Computed values

BeHgS<sub>2</sub> (Pmc2<sub>1</sub>); r2SCAN meta-GGA; volume 19 Å³/atom
VAl (Cmmm); OFR2; volume 14 Å³/atom
M'-GdTaO<sub>4</sub>, ε<sub>biax</sub> = +2% in the (001) plane; DFT (PBEsol); volume 13 Å³/atom [experimental value: unstrained GdTaO4 (P2/c): volume 12.61 Å³/atom (diffraction)]
ordered PtTe<sub>1.5</sub>S<sub>0.5</sub> (P-3m1); HSE06+D3(BJ); volume 22 Å³/atom
MgCu2Zn3 (Cmmm); r2SCAN meta-GGA; volume 15 Å³/atom
Cu<sub>2</sub>ZnSiS<sub>2</sub>Se<sub>2</sub> (Fmm2), ε<sub>biax</sub> = -1% in the (001) plane; r2SCAN meta-GGA; volume 19 Å³/atom
KAlO<sub>3</sub> (P4mm); SevenNet-0 (machine-learned potential); volume 15 Å³/atom
LaY<sub>2</sub>Sn (P4/mmm); DFT (PBEsol); volume 29 Å³/atom